First-principles data

hexagonal TiSiC2 (#186), +1.6% uniaxial strain along [0001] / GLLB-SC / calculated band gap 1.9 eV
rhombohedral magnesium zinc tin oxide MgZnSn2O6 (#146), +1.5% biaxial strain in the (0001) plane, other dimensions held / PBE0@PBE / calculated band gap 4.3 eV
rhombohedral lutetium bismuth aluminum oxide LuBiAl2O6 (#146) / SCAN / calculated band gap 3.3 eV
trigonal aluminum yttrium oxide AlYO3 (#156) / r2SCAN meta-GGA / calculated band gap 3.2 eV
LaNbO4 (P-4m2) / GW (G₀W₀@PBEsol) / calculated band gap 2.6 eV; vs measured: LaNbO4 (monoclinic fergusonite, C2/c): band gap = 4.35 eV (powder, UV-vis diffuse reflectance)
trigonal cobalt bromide (#164) / vdW-DF2 / calculated band gap 0.5 eV; vs measured: CoBr2 (P-3m1): band gap = 3.0 eV (film, 1 layer, scanning tunnelling spectroscopy)
cubic Hf-Ir compound HfIr2 (#227) / DFT-LDA / calculated band gap 0.0 eV
orthorhombic molybdenum tungsten sulfide Mo3WS8 (#25), +0.8% biaxial strain in the (010) plane / PBE+D3(BJ) / calculated band gap 0.8 eV
monoclinic NiRuGeSi (#6), on the lattice of CoNiGeSi / MS2 / calculated band gap 0.0 eV
zincblende aluminum phosphide, +0.75% biaxial strain in the (001) plane / r2SCAN meta-GGA / calculated band gap 1.9 eV; vs measured: unstrained AlP (F-43m): band gap = 2.45 eV (300 K, indirect absorption edge)
Sc3In2Al3N8 (Cm), Cm order with 50% unlike pairs / DFT-LDA / calculated band gap 1.1 eV
trigonal Sn5SSe9 (#156) / HSE06 hybrid DFT / calculated band gap 1.0 eV